In experiments on unstrained BaFeO3 (cubic perovskite, Pm-3m), the saturation moment per atom is 0.7 μB (powder, in a saturating field, magnetisation).
Task: estimate the GGA-PBEsol result for cubic BaFeO3 (ε = +2.4% along [111], all other strain components zero).
Answer: net magnetic moment 0.70 μB per atom

Task: estimate the BEEF-vdW result for Co3Ga (Fm-3m).
Answer: density of states within about 0.2 eV of the Fermi level 1.162 states/eV per atom, mean Fermi velocity 2.306 10⁵ m/s, spin polarisation near the Fermi level -65.52 % and largest spin moment on one atom 1.741 μB

Task: estimate the HSEsol result for rhombohedral B5P2As2Sb (R3m).
Answer: calculated band gap 0.99 eV

Task: estimate the r²SCAN result for tetragonal AgPbSeF (P4/nmm).
Answer: volume 20.3 Å³ per atom